Task: estimate the PBEsol result for CMn2 (space group C2/m) (spins up-up-down-down).
Answer: electronic density of states near the Fermi level (within about 0.4 eV) 0.892 states/eV per atom, largest on-site spin moment 1.468 μ_B and energy relative to the ferromagnetically initialized state 13.32 meV per Mn atom

Q: What does optB86b-vdW give for TiAl8 (space group I4/mmm)?
A: The theoretical band gap is 0.00 eV.

Task: estimate the MACE-MPA-0 (machine-learned potential) result for Pt2AlSi (space group P21/m) (remark: without LO-TO splitting).
Answer: ω_max(Γ) 353 cm^-1

Q: What does r²SCAN give for Ba2CaS3 (space group P-3m1)?
A: The bulk modulus B_0 is 49 GPa.

Task: estimate the rVV10 result for Re3Se2Te4 (space group P-6m2).
Answer: ΔE_f 0.21 eV per atom

Q: What does r2SCAN+D3(BJ) give for Zn3SiS2F6 (space group P-3m1)?
A: The volume is 15.6 Å³ per atom.

Q: What does r²SCAN give for Ti3WC2N2 (space group R-3m)?
A: The electronic density of states near the Fermi level (within about 0.2 eV) is 0.388 states/eV per atom.

Task: estimate the PBEsol result for BaNiO2 (space group P3121).
Answer: volume 15.8 Å³ per atom
Experimentally, BaNiO2 (Cmcm) has a volume of 15.58 Å³/atom (diffraction).

Task: estimate the PBEsol result for Ti3Co8Al (space group P3m1).
Answer: volume 11.6 Å³ per atom

Task: estimate the OFR2 result for Rb2MoOCl5 (space group I4mm) ((110)-plane biaxial strain: +2%, cell clamped out of plane) (remark: doubtful).
Answer: conduction-band effective mass 2.14 m_e

Q: What does PBEsol give for Ca2Ni3CuSnSi (space group P3m1) (lattice parameters set to Ca2Ni3CuSiGe values)?
A: The elastic constant C33 is 102.3 GPa, the elastic constant C44 is 25.05 GPa, the Voigt-Reuss-Hill Poisson ratio ν_VRH is 0.296, the v_L (polycrystal) is 4.993 km/s, the transverse sound velocity v_t of the polycrystalline aggregate is 2.688 km/s and the Debye temperature derived from elastic moduli is 347.3 K.

Q: What does HSE06 give for KTlBa2Br6 (space group R3)?
A: The unit-cell edge length a is 8.339 Å, the c-axis lattice parameter is 21.72 Å, the mass density is 3.799 g/cm^3 and the mean nearest-neighbor separation is 3.232 Å.

Q: What does HSE06 give for CoNi (space group Pm-3m)?
A: The electronic density of states near the Fermi level (within about 0.2 eV) is 0.605 states/eV per atom, the spin polarization P close to the Fermi level is -63.23 % and the largest on-site spin moment is 2.151 μ_B.
Measurements on CoNi (alloy, Fm-3m) find an ordered moment of 1.8 μB (for Co, neutron diffuse scattering).

Task: estimate the LDA result for NbCo4Pt (space group F-43m).
Answer: net magnetic moment μ 0.64 μB/atom

Task: estimate the GFN1-xTB (tight binding) result for CdPb4Se5 (space group I4/mmm) (-1% equibiaxial strain in (110)).
Answer: volume 25.5 Å³ per atom

Task: estimate the r²SCAN result for Sc2Ga4AlInO12 (space group C2) (remark: doubtful).
Answer: hole effective mass m_h* harmonically averaged over directions 2.385 m_e